Computed values

Calculations on Sc$_{6}$O$_{5}$ (C2/m) with DFT (r2SCAN) yield an average distance from O to its 6 nearest neighbors of 2.224 angstrom.
Calculations on Hf$_{3}$ZrBi$_{2}$As$_{2}$ (P3m1) with DFT-PBEsol yield a DOS within ~0.2 eV of E$_{F}$ of 0.249 states/eV per atom, a G$_{H}$ of 57.94 GPa, a Hill-averaged Young's modulus of 148.5 GPa, an elastic constant C$_{11}$ of 158.3 GPa, an elastic constant C$_{12}$ of 81.71 GPa and an elastic constant C$_{13}$ of 92.35 GPa.
Calculations on HfMn$_{4}$As$_{2}$ (P4$_{2}$/mnm) with MACE-MPA-0 (machine-learned potential) (remark: without LO-TO splitting) yield an ω$_{max}$(Γ) of 331 1/cm.
Calculations on a (0 0 1) slab of Zr$_{2}$O (P4$_{2}$/mnm) (8.1 Å film) with r2SCAN+D3(BJ)-ATM yield a vacuum work function of 3.35 eV.
Calculations on Cd$_{4}$ZnSeTe$_{4}$ (R3m) with DFT (r2SCAN) yield an electron effective mass of 0.10 m0.
Calculations on SrScCuTe$_{3}$ (Cmcm) with WC (remark: doubtful: the gap is so narrow that the bands may be inverted) yield an electron effective mass of 0.57 m0.
With r2SCAN+D3(BJ), we obtain for the (100) surface of YNbSi (P4/nmm) (7.9 Å film) a calculated E$_{g}$ of 0.00 eV.
Calculations on Se substituting for Te (next to 1 Bi and 5 Sn) in Sn4BiTe5 (I4/m) (1 in 15) with DFT-PBEsol yield a DOS within ~0.4 eV of E$_{F}$ of 0.381 states/eV per atom.
Calculations on Ag$_{2}$GaAlO$_{4}$ (I$\bar{4}$) with DFT (r2SCAN) (remark: doubtful: the cell is unstable against strain in DFT) yield a B$_{0}$ of 122 GPa.
In the lab, FeVO4 (P-1) shows an optical gap of 2.1 eV. With DFT (r2SCAN), we obtain for FeVO4 (Imma) a calculated width of the largest electronic gap close to E$_{F}$ of 1.085 eV and a calculated energy gap between occupied and unoccupied states of 1.085 eV.
Calculations on NbS2 (Cmcm) with rev-vdW-DF2 yield a DOS within ~0.4 eV of E$_{F}$ of 0.715 states/eV per atom.
Calculations on Rb$_{2}$Be$_{8}$As$_{5}$P (P2/m) with PET-MAD-S 1.6 (machine-learned potential) yield a shear sound speed (polycrystalline) of 3.492 km/s and a Θ$_{D}$ (elastic) of 441.2 K.
With hybrid DFT (HSE06), we obtain for the (100) surface of ZrNb2N (P4/nmm) (8.2 Å film) a vacuum work function of 3.24 eV.
Calculations on a Sb-on-Pd substitution (site 2 of 2) in Ba$_{2}$CaPd$_{3}$O$_{6}$ (Fmmm) (1 in 6) with WC yield a total magnetization of the cell of 1 μB and a maximum site-projected spin moment of 0.587 μB.
With PET-MAD-S 1.6 (machine-learned potential), we obtain for In$_{3}$Al$_{2}$N$_{3}$P$_{2}$ (Cm) a lowest Γ-point phonon frequency excluding acoustic modes (imaginary reported as negative) of 75.27 1/cm.
Calculations on a neutral V-on-Al antisite in V2Al (I4/mmm) (27-atom cell, Al-rich) with DFT-PBEsol yield a formation enthalpy of 1.00 eV.
With hybrid DFT (HSE06), we obtain for a Hf-on-W substitution in W$_{2}$Fe$_{3}$Si (P6$_{3}$/mmc) (25% Hf) a DOS within ~0.4 eV of E$_{F}$ of 0.397 states/eV per atom, a spin polarization around the Fermi energy of 39.99 %, a total magnetization of the cell of 14.33 μB and a maximum site-projected spin moment of 2.710 μB.
Calculations on a Si-on-Ga substitution (site 1 of 2) in Sr$_{2}$AgGa$_{3}$ (Fmmm) (1 in 18) with hybrid DFT (HSE06) yield a substitutional energy of -0.06 eV.
In the lab, undoped Y2O3 (cubic, Ia-3) shows a band gap of 5.6 eV. With GW (G0W0@HSE06), we obtain for a P-on-O substitution (6-fold site) in A-type yttrium sesquioxide (1 in 18) a calculated width of the largest electronic gap close to E$_{F}$ of 2.646 eV and a calculated energy gap between occupied and unoccupied states of 1.683 eV.
Calculations on a (1 1 0) slab of Zr$_{3}$Zn$_{4}$In$_{2}$ (C2/m) (7.9 Å film) with hybrid DFT (HSE06) (remark: doubtful: it includes the strain energy of another functional's geometry) yield a γ$_{surf}$ of 1.72 J/m2.
With HISS, we obtain for a (0001) slab of Ir$_{2}$In$_{3}$ (P$\bar{3}$m1) (11.0 Å film) (remark: doubtful: it includes the strain energy of another functional's geometry) a γ$_{surf}$ of 1.24 J/m2.
Calculations on NbSn2Te3SSe2 (Cm) with HSE06+D3(BJ) yield a DOS within ~0.4 eV of E$_{F}$ of 0.207 states/eV per atom.
With DFT (r2SCAN), we obtain for a (10-10) film of TiV2 (about 13 Å thick, with Ta for the outermost V) a vacuum work function of 3.96 eV.
With DFT (r2SCAN), we obtain for a (1 0 0) slab of Sr$_{2}$Mn$_{3}$As$_{2}$O$_{2}$ (I4/mmm) (3.9 Å film) a spin polarization around the Fermi energy of 4.37 % and a maximum site-projected spin moment of 4.405 μB.
With hybrid DFT (HSE06), we obtain for a Cr-on-Mo substitution (15-fold site) in Mo$_{4}$Ni$_{3}$ (Cmmm) (1 in 16) a spin polarization around the Fermi energy of 12.53 %, a total magnetization of the cell of 12.04 μB and a maximum site-projected spin moment of 3.407 μB.
Calculations on neutral W on the Mn site (site 4 of 4) in ordered W$_{0.75}$Mo$_{0.25}$Mn$_{2}$ (P3m1) (36-atom cell, from the pure elements) with MACE-MPA-0 (machine-learned potential) yield a formation enthalpy of 1.13 eV.
Calculations on InSbSe$_{2}$ (R$\bar{3}$m) with DFT (r2SCAN) yield a calculated energy gap between occupied and unoccupied states of 0.000 eV.
In experiments on W0.75Mo0.25S2 (alloy, P63/mmc), the optical gap is 1.9 eV (1 layer, reflectance contrast at room temperature). Calculations on a sheet of ordered W$_{0.75}$Mo$_{0.25}$S$_{2}$ (Pm) (2 layers) with HSEsol yield a calculated E$_{g}$ of 1.79 eV.
With MS-PBEl, we obtain for a (1 1 0) slab of Ca$_{2}$Mg$_{3}$La (P4/mmm) (11.0 Å film) a calculated E$_{g}$ of 0.00 eV.
With DFT (LDA), we obtain for a sheet of TiSn$_{4}$S$_{5}$Se$_{5}$ (Cm) (2 layers) a cleavage energy of 0.22 J/m2.
Calculations on Ge$_{4}$Bi$_{3}$SbS$_{4}$Te$_{6}$ (Cm) with rev-vdW-DF2 yield an E$_{form}$ of -0.18 eV/atom.
With DFT (r2SCAN), we obtain for a neutral Sn vacancy (site 1 of 3) in BaSn5Te6 (C2/m) (36-atom cell) a mean outward displacement of first-shell atoms from the defect site of 0.076 angstrom and a largest displacement of a host atom of 0.218 angstrom.